compound	symmetry	system	theory	remark	result	observed
RhZrHf4	P4/mmm, No. 123	-	PET-OMat-S (machine-learned potential)	-	Voigt–Reuss–Hill shear modulus 44.16 GPa; Hill-averaged Young's modulus 116.5 GPa; elastic modulus C11 172.1 GPa; elastic modulus C12 74.72 GPa; elastic modulus C13 87.71 GPa; elastic modulus C33 129.5 GPa	-
MoV2Nb8	C2/m, No. 12	(110) face, 8.7 Å film	r2SCAN+D3(BJ)	-	vacuum work function 3.9 eV	-
Ag3Pd2Mg3	P-62m, No. 189	(10-10) face, 6.3 Å film	r2SCAN+SOC	-	vacuum work function 4.0 eV	-
Zn2Ni6C	Fm-3m, No. 225	(111) face, 16.6 Å film	r2SCAN meta-GGA	-	calculated energy gap 0.0 eV	-
Mo6C5	C2/m, No. 12	-	SOGGA	-	density of electronic states g(E) within roughly 0.4 eV on either side of the Fermi level 0.594 states/eV per atom	-
Al2CuIr2CrZr2	P-4m2, No. 115	Mn_Ir center (site 2 of 2), 1 in 8	r2SCAN+rVV10	doubtful: it includes the strain energy of another functional's geometry	substitution energy E_sub 2.2 eV	-
CoMn2V	Fm-3m, No. 225	(110) face, 6.0 Å film	DFT-LDA	doubtful	density of electronic states g(E) within roughly 0.2 eV on either side of the Fermi level 1.192 states/eV per atom; degree of spin polarisation around E_F -30.58 %; max. atomic spin moment m_s 2.752 μB	-
thortveitite-type In2Ge2O7	C2/m	-	DFT (PBEsol)	-	V/N 13 Å³/atom	volume 12.54 Å³/atom (diffraction)
SnSSe	C2/c, No. 15	2D form, 3 layers	r2SCAN+D3(BJ)	-	IP 6.6 eV	-
ZnLi3Ir2Mg2	C222, No. 21	-	TM	-	density of electronic states g(E) within roughly 0.4 eV on either side of the Fermi level 0.344 states/eV per atom	-
HfP2O6ClF	P3m1	-	rev-vdW-DF2	doubtful	hole eff. mass (directional harmonic avg.) 2.709 m_0	-
Cu7Ag2	P-31m, No. 162	-	r2SCAN meta-GGA	-	V/N 13 Å³/atom	-
Sn3TiS6Se2	C2, No. 5	I_Se center, 1 in 4	r2SCAN+SOC	doubtful: it includes the strain energy of another functional's geometry	substitution energy E_sub -0.1 eV	-
Nb4N5	I4/m, No. 87	(100) face, 13.7 Å film	r2SCAN meta-GGA	-	density of electronic states g(E) within roughly 0.2 eV on either side of the Fermi level 0.305 states/eV per atom	-
CdLiAgSiSe4	I-4, No. 82	-	MGGAC	-	hole eff. mass (directional harmonic avg.) 1.058 m_0; median photon energy hν for optical transitions 6.546 eV	-
NiRhLaSi2	P4/nmm, No. 129	-	vdW-DF-cx	-	density of electronic states g(E) within roughly 0.2 eV on either side of the Fermi level 0.412 states/eV per atom	-
Al2InAsSb2	Cm, No. 8	-	r2SCAN meta-GGA	-	V/N 29 Å³/atom	-
Pd2AgCu3	P4/mmm	(101) surface, 5.7 Å film	TM	-	calculated energy gap 0.0 eV	-
Al5CoCr	P4/mmm, No. 123	neutral Cr_Co center, 28-atom cell	PBEsol+DMFT	-	largest long-lived d-shell local moment in the paramagnetic state 2.968 μB; largest instantaneous d-shell magnetic moment 3.336 μB	-
ZnCs2S2	Ibam, No. 72	neutral He_i center, 30-atom cell, from the pure elements	HSE06 hybrid DFT	doubtful: it includes the strain energy of another functional's geometry	ΔE_f 0.2 eV	-
AgPd14Nb	P4/mmm, No. 123	neutral Nb_Pd center (site 5 of 5), 32-atom cell	HSE06 hybrid DFT	-	density of electronic states g(E) within roughly 0.4 eV on either side of the Fermi level 0.467 states/eV per atom	-
Si2GeSn	P2/m, No. 10	Sb_Si center (next to 1 Ge and 3 Si), 1 in 16	r2SCAN meta-GGA	doubtful	substitution energy E_sub 0.4 eV	-
Pt2IrBa6	R-3, No. 148	Y_Ba center, 1 in 24	HSE06 hybrid DFT	-	substitution energy E_sub -0.2 eV	-
Zr3Hf2C2N3	Cm, No. 8	neutral V_N center (site 3 of 3), 30-atom cell, from the pure elements	HSE06 hybrid DFT	doubtful: it includes the strain energy of another functional's geometry	ΔE_f 2.9 eV	-